europium in No. 229 was studied in RPBE, where its volume equals 45.8 A^3/atom.

Within revPBE+D3, sursassite Mn2Al3Si3O14H3 (remark: D3 may have made this false) is found to have a volume of 9.1 A^3/atom. Experiment gives it a volume of 9.33 Å³/atom (diffraction).

Within PET-OMATPES (a learned potential that was trained on r2SCAN), at its own relaxed structure and not DFT's, farringtonite magnesium phosphate in No. 14 is found to have a volume of 12.1 A^3/atom. As measured, it has a volume of 10.99 Å³/atom (diffraction).

Within revPBE, tetragonal lanthanum oxychloride in No. 129 is found to have a volume of 20.6 A^3/atom. In experiments on LaOCl (P4/nmm), the volume is 19.46 Å³/atom (diffraction).

PbCu2O2 (lead copper oxide) in No. 15 was studied in revTPSS, where its volume equals 14.5 A^3/atom. Experimentally, it has a volume of 15.08 Å³/atom (diffraction).

KSbSe2 in P-1 was studied in RPBE, where its volume equals 38.2 A^3/atom. Measurements on it find a volume of 30.48 Å³/atom (diffraction).

C15 Co2Zr was studied in PBE+D3, where its volume equals 13.2 A^3/atom. As measured, it has a volume of 13.89 Å³/atom (diffraction).

tetragonal diiron boride in No. 140 was studied in B3LYP, where its volume equals 9.6 A^3/atom. In experiments on Fe2B (I4/mcm), the volume is 9.24 Å³/atom (diffraction).

Within PBE+D3, alpha-PbAlO4B is found to have a volume of 11.6 A^3/atom. In experiments on it, the volume is 11.33 Å³/atom (diffraction).

filled skutterudite Fe4LaSb12 was studied in RPBE, where its volume equals 23.4 A^3/atom.

beryllium in No. 194 was studied in DFT (LDA), where its volume equals 7.5 A^3/atom. Experimentally, Be (P63/mmc) has a volume of 8.11 Å³/atom (diffraction).

B31 rhodium germanide was studied in r2SCANh, where its volume equals 14.9 A^3/atom. Measurements on it find a volume of 15.01 Å³/atom (diffraction).

C15 V2Ta was studied in DFT (r2SCAN), where its volume equals 14.9 A^3/atom. Experimentally, it has a volume of 15.29 Å³/atom (diffraction).

K3CdB5O10 in P21/c was studied in vdW-DF2, where its volume equals 14.4 A^3/atom. In the lab, it shows a volume of 13.75 Å³/atom (296 K, diffraction).

Within DFT (PBE), BeSO4 in I-4 is found to have a volume of 12.3 A^3/atom. In experiments on it, the volume is 11.59 Å³/atom (diffraction).

wurtzite-derived zinc silicon nitride was studied in DFT (PBEsol), where its volume equals 10.3 A^3/atom.